| Formula | Symmetry | System | expt. | Theory | Remark | ω_max(Γ) [1/cm] |
|---|---|---|---|---|---|---|
| CuCNSe | No. 160 | - | - | PET-OMat-S+D3(BJ) (machine-learned potential) | without LO-TO splitting | 2184 |
| WPd3 | No. 139 | - | - | r2SCAN meta-GGA | without LO-TO splitting | 227 |
| LuGaNb2O8 | No. 8 | - | - | DFT (PBEsol) | without LO-TO splitting | 885 |
| LaY3Pd4O10 | No. 6 | +1.2% biaxial strain parallel to (001) | - | r2SCAN meta-GGA | without LO-TO splitting | 599 |
| Ca2InGaAs2 | No. 99 | under 3 GPa | - | SevenNet-0 (machine-learned potential) | without LO-TO splitting | 218 |
| Ti2TaMo3 | Cmmm | +1% uniaxial strain along [100] | - | PET-OMAD-S (machine-learned potential) | without LO-TO splitting | 270 |
| NbWSSe3 | No. 156 | - | - | GFN1-xTB (tight binding) | doubtful: it relaxed to a cell whose proportions differ from the given one's by over 8%; without LO-TO splitting | 329 |
| HfSnPtSe6 | No. 8 | cell parameters taken from TiSnPtSe6 | - | r2SCAN+D3(BJ) | without LO-TO splitting | 253 |
| Hf4GaPb | No. 97 | cell parameters taken from Hf4AlPb | - | MACE-MPA-0 (machine-learned potential) | without LO-TO splitting | 176 |
| BaPdSn2 | R-3m | - | - | DFT-LDA | without LO-TO splitting | 166 |
| Mg2Zn3Se4Te | No. 44 | under 4 GPa | - | r2SCAN meta-GGA | without LO-TO splitting | 357 |
| Y3CuSi2Al3 | P-62m | - | - | DFT (PBEsol) | without LO-TO splitting | 312 |
| FeCo2Pb | Fm-3m | on the lattice of FeCo2Ge | - | r2SCAN meta-GGA | without LO-TO splitting | 291 |
| ordered ZnSe0.125Te0.875 | No. 156 | -3% biaxial strain parallel to (10-10) | - | HSE06 hybrid DFT | without LO-TO splitting | 236 |
| Ca2AlVO6 | No. 225 | - | - | PET-MAD-S 1.6 (machine-learned potential) | without LO-TO splitting | 888 |
| BaO | No. 194 | - | BaO (Fm-3m): highest zone-centre phonon = 146 cm⁻¹ (infrared TO mode) | r2SCAN meta-GGA | without LO-TO splitting | 252 |